First-principles data

- In4Sn (space group C2/m), +1.5% biaxial strain in the (001) plane: DFT (r2SCAN) a-axis lattice constant 5.674 angstrom, lattice parameter b 3.543 angstrom, c-axis length 13.45 angstrom, theoretical density 7.101 g/cm^3, nearest-neighbor distance averaged over all atoms 3.253 angstrom, minimum distance from In to its nearest neighbors 3.240 angstrom
- In3Al2P2As3 (space group R3m), -0.5% biaxial strain in the (0001) plane: hybrid DFT (HSE06) a-axis lattice constant 4.115 angstrom, c-axis length 50.97 angstrom, theoretical density 4.567 g/cm^3, nearest-neighbor distance averaged over all atoms 2.495 angstrom, minimum distance from In to its nearest neighbors 2.535 angstrom, longest In–neighbour distance in the first coordination sphere 2.628 angstrom
- Ba2SrPbSe4 (space group P2/m), +0.75% biaxial strain in the (001) plane: DFT (r2SCAN) a-axis lattice constant 7.929 angstrom, lattice parameter b 4.590 angstrom, c-axis length 7.852 angstrom, theoretical density 5.466 g/cm^3, nearest-neighbor distance averaged over all atoms 3.197 angstrom, minimum distance from Ba to its nearest neighbors 3.285 angstrom
- RbCd4P2As (space group R-3m), +0.5% biaxial strain in the (0001) plane: DFT (r2SCAN) a-axis lattice constant 4.429 angstrom, c-axis length 37.01 angstrom, theoretical density 5.324 g/cm^3, nearest-neighbor distance averaged over all atoms 2.729 angstrom, minimum distance from P to its nearest neighbors 2.577 angstrom, longest P–neighbour distance in the first coordination sphere 2.596 angstrom
- lead tetroxide (space group Pbam), +0.75% biaxial strain in the (100) plane: DFT (r2SCAN) a-axis lattice constant 6.926 angstrom, lattice parameter b 10.02 angstrom, c-axis length 3.475 angstrom, theoretical density 9.439 g/cm^3, nearest-neighbor distance averaged over all atoms 2.232 angstrom, minimum distance from O to its nearest neighbors 2.164 angstrom [observed: unstrained Pb3O4 (minium, P42/mbc): density = 9100 kg/m³]
- NbWMo4 (space group Cmmm): DFT (r2SCAN) a-axis lattice constant 4.488 angstrom, lattice parameter b 9.525 angstrom, c-axis length 4.494 angstrom, theoretical density 11.42 g/cm^3, nearest-neighbor distance averaged over all atoms 2.740 angstrom
- PtCoCuAl2 (space group Cm): DFT (r2SCAN) a-axis lattice constant 7.021 angstrom, lattice parameter b 4.055 angstrom, c-axis length 5.001 angstrom, theoretical density 8.666 g/cm^3, nearest-neighbor distance averaged over all atoms 2.433 angstrom, mean nearest-neighbour (NN) distance of cobalt for a coordination number of 11 2.564 angstrom
- Pb4CdSTe4 (space group R3m): hybrid DFT (HSE06) a-axis lattice constant 4.469 angstrom, c-axis length 54.56 angstrom, theoretical density 7.833 g/cm^3, nearest-neighbor distance averaged over all atoms 3.117 angstrom, minimum distance from Pb to its nearest neighbors 3.023 angstrom, longest Pb–neighbour distance in the first coordination sphere 3.252 angstrom
- MgZrGa6 (space group P4/mmm): DFT (r2SCAN) a-axis lattice constant 5.853 angstrom, c-axis length 4.017 angstrom, theoretical density 6.442 g/cm^3, nearest-neighbor distance averaged over all atoms 2.872 angstrom
- KSnH (space group P21/m): DFT (r2SCAN) a-axis lattice constant 5.432 angstrom, lattice parameter b 4.618 angstrom, c-axis length 7.128 angstrom, theoretical density 3.186 g/cm^3, nearest-neighbor distance averaged over all atoms 2.107 angstrom, conventional unit cell angle β 112.2 degrees
- sulphuric acid (space group C2/c), at 3 GPa: r2SCAN+D3(BJ) (remark: doubtful) a-axis lattice constant 8.037 angstrom, c-axis length 8.266 angstrom, ΔV/V0 -11.61 % [observed: H2SO4 (C2/c): a = 8.181, b = 4.696, c = 8.563 Å (113 K, diffraction, on the paper's own axes)]
- Sr2LaFe3O9 (space group P-3m1): DFT (r2SCAN) a-axis lattice constant 5.444 angstrom, c-axis length 6.662 angstrom, theoretical density 6.076 g/cm^3, nearest-neighbor distance averaged over all atoms 2.078 angstrom, mean nearest-neighbour (NN) distance of iron for a coordination number of 6 1.925 angstrom
- Li6S2Se (space group I4/mmm), -1.5% biaxial strain in the (001) plane: DFT (r2SCAN) a-axis lattice constant 4.030 angstrom, c-axis length 17.51 angstrom, theoretical density 2.157 g/cm^3, nearest-neighbor distance averaged over all atoms 2.474 angstrom, minimum distance from S to its nearest neighbors 2.466 angstrom, longest S–neighbour distance in the first coordination sphere 2.469 angstrom
- SnGeO4 (space group I-4m2), +1% biaxial strain in the (001) plane: DFT (r2SCAN) a-axis lattice constant 3.902 angstrom, c-axis length 9.586 angstrom, theoretical density 5.809 g/cm^3, nearest-neighbor distance averaged over all atoms 1.924 angstrom, minimum distance from O to its nearest neighbors 1.856 angstrom, longest O–neighbour distance in the first coordination sphere 2.076 angstrom
- Cu4S3O (space group I-42m), at 7.5 GPa: DFT (r2SCAN) a-axis lattice constant 4.468 angstrom, c-axis length 11.71 angstrom, theoretical density 5.205 g/cm^3, nearest-neighbor distance averaged over all atoms 2.062 angstrom, minimum distance from Cu to its nearest neighbors 1.973 angstrom, longest Cu–neighbour distance in the first coordination sphere 2.254 angstrom
- anticotunnite lithia, -1% uniaxial strain along [010]: DFT (r2SCAN) a-axis lattice constant 5.059 angstrom, lattice parameter b 3.059 angstrom, c-axis length 5.823 angstrom, theoretical density 2.202 g/cm^3, nearest-neighbor distance averaged over all atoms 1.936 angstrom, minimum distance from O to its nearest neighbors 1.928 angstrom [observed: unstrained Li2O (Fm-3m): density = 2 g/cm³ (293 K)]
- Mo2SeTe3 (space group Pm): r2SCAN+D3(BJ) a-axis lattice constant 6.299 angstrom, lattice parameter b 3.411 angstrom, c-axis length 6.959 angstrom, theoretical density 7.261 g/cm^3, nearest-neighbor distance averaged over all atoms 2.640 angstrom, conventional unit cell angle β 90.85 degrees
- ZrS3 (space group P21/m), -1% uniaxial strain along [100]: HSE06+D3 a-axis lattice constant 5.072 angstrom, lattice parameter b 3.625 angstrom, c-axis length 9.176 angstrom, theoretical density 3.714 g/cm^3, nearest-neighbor distance averaged over all atoms 2.322 angstrom, minimum distance from Zr to its nearest neighbors 2.597 angstrom [observed: ZrS3 (P21/m): a = 5.124, b = 3.624, c = 8.98 Å (diffraction, on the paper's own axes); unstrained ZrS3 (monoclinic, P21/m): density = 3.66 g/cm³ (298 K)]
- NaIn2GaI4 (space group P2/m), +0.75% uniaxial strain along [001]: DFT (r2SCAN) a-axis lattice constant 8.190 angstrom, lattice parameter b 4.726 angstrom, c-axis length 8.457 angstrom, theoretical density 4.451 g/cm^3, nearest-neighbor distance averaged over all atoms 3.327 angstrom, minimum distance from In to its nearest neighbors 3.463 angstrom
- HgZn3Te4 (space group Amm2): hybrid DFT (HSE06) a-axis lattice constant 4.422 angstrom, lattice parameter b 8.843 angstrom, c-axis length 12.49 angstrom, theoretical density 6.166 g/cm^3, nearest-neighbor distance averaged over all atoms 2.683 angstrom
- MnP-type platinum monosilicide, -1% uniaxial strain along [001]: DFT (r2SCAN) a-axis lattice constant 5.633 angstrom, lattice parameter b 3.628 angstrom, c-axis length 5.884 angstrom, theoretical density 12.33 g/cm^3, nearest-neighbor distance averaged over all atoms 2.414 angstrom, minimum distance from Si to its nearest neighbors 2.414 angstrom [observed: PtSi (Pnma): a = 5.577 Å (diffraction, on the paper's own axes); unstrained PtSi (Pnma): density = 12.4 g/cm³ (300 K)]
- Mg3ZnO4 (space group Pmmm), at 4 GPa: DFT (r2SCAN) a-axis lattice constant 2.963 angstrom, lattice parameter b 4.183 angstrom, c-axis length 5.919 angstrom, theoretical density 4.578 g/cm^3, nearest-neighbor distance averaged over all atoms 2.082 angstrom, minimum distance from Mg to its nearest neighbors 2.067 angstrom
- chalcopyrite silver gallium ditelluride: hybrid DFT (HSE06) a-axis lattice constant 6.380 angstrom, c-axis length 12.14 angstrom, theoretical density 5.817 g/cm^3, nearest-neighbor distance averaged over all atoms 2.682 angstrom, minimum distance from Te to its nearest neighbors 2.642 angstrom, longest Te–neighbour distance in the first coordination sphere 2.799 angstrom [observed: a = 6.301, c = 11.96 Å (chalcopyrite, 298 K), density = 6.05 g/cm³ (chalcopyrite, X-ray)]
- Cd3Mg2SeTe4 (space group I-4m2): DFT (r2SCAN) a-axis lattice constant 4.562 angstrom, c-axis length 31.72 angstrom, theoretical density 4.906 g/cm^3, nearest-neighbor distance averaged over all atoms 2.761 angstrom, minimum distance from Se to its nearest neighbors 2.631 angstrom, longest Se–neighbour distance in the first coordination sphere 2.631 angstrom